With PBEsol, we obtain for Ba3BeN2O [P4/mmm] a directional harmonic mean hole mass ⟨1/mh*⟩⁻¹ of 0.821 mₑ.
Calculations on InGeSb2 [R-3m] (on the lattice of InSnSb2) with HISS yield a computed energy band gap of 0.0 eV.
Calculations on BaS2 [Immm] with HSE06 yield a lattice constant a of 5.388 angstrom, a b lattice parameter of 5.615 angstrom, a cell length c of 6.045 angstrom, a volumetric mass density of 3.658 g/cm³ and a mean nearest-neighbour (NN) spacing of 2.460 angstrom. As measured, BaS2 (YbS2 type, C2/c) has a density of 3.84 g/cm³ (single crystal, X-ray density, X-ray diffraction).
Calculations on LaAgO3 [Ama2] with PBEsol yield a lowest ω_opt(Γ) (< 0 if imaginary) of 99.94 cm-1, an orientationally averaged electronic relative permittivity εr,∞ of 6.614 and a long-wavelength index of refraction (isotropic average) of 2.572.
With rigid-ion Morse (force field), we obtain for SrAl4O7 [C2/c] (under biaxial strain of +1% in the (001) plane) a volume of 13 Å³/atom. Experimentally, unstrained SrAl4O7 (C2/c) has a volume of 13.03 Å³/atom (diffraction).
Calculations on KNa2Ag3SbP [R3m] with PET-OMAD-S (machine-learned potential) (remark: without LO-TO splitting) yield a highest-frequency Γ mode without LO–TO splitting of 313 cm-1.
With optB88-vdW, we obtain for Pd3Zn [P-6m2] (in the Cu3Zn lattice) an electronic density of states near the Fermi level (within about 0.2 eV) of 0.717 states/eV per atom and an average electron speed at the Fermi level of 4.765 10⁵ m/s.
With r²SCAN, we obtain for ScMnNiPt [F-43m] (in the ScMnRhPt lattice) (remark: without LO-TO splitting) a highest-frequency Γ mode without LO–TO splitting of 244 cm-1.
Calculations on Lu3ScB8 [P6/mmm] with r²SCAN yield a lattice constant a of 6.419 angstrom, a cell length c of 3.651 angstrom, a volumetric mass density of 8.367 g/cm³, a mean nearest-neighbour (NN) spacing of 2.094 angstrom, a shortest B–X distance (X in the first shell) of 1.831 angstrom and a longest center-to-vertex distance in the B coordination polyhedron of 1.875 angstrom.
With PBEsol, we obtain for layered LiMoO2 [R-3m] (under 6 GPa pressure) a volume of 9 Å³/atom.
Calculations on Cs2Al2P2S [C2/m] (under biaxial strain of -1% in the (001) plane) with r²SCAN yield an E(ε) − E(0) of 1.509 meV per atom and a mean in-plane stress (negative in compression) of -0.878 GPa.
With AM05, we obtain for BaSrAgBi [F-43m] a volume of 34 Å³/atom.
With LDA, we obtain for In3P2As [P63mc] (remark: doubtful: the gap is so narrow that the bands may be inverted) a conduction-band effective mass of 0.03 mₑ.
With r²SCAN, we obtain for CaZnAgIn [F-43m] an electronic density of states near the Fermi level (within about 0.2 eV) of 0.304 states/eV per atom and an average electron speed at the Fermi level of 9.361 10⁵ m/s.
Calculations on LaAgAs [P-6m2] with HSE06 (remark: doubtful: it includes the strain energy of another functional's geometry) yield a heat of formation of -0.9 eV atom⁻¹.
With SOGGA, we obtain for Pb2Ge3SeTe4 [Imm2] (remark: doubtful: it relaxed to a cell whose proportions differ from the given one's by over 8%) a heat of formation of -0.2 eV atom⁻¹.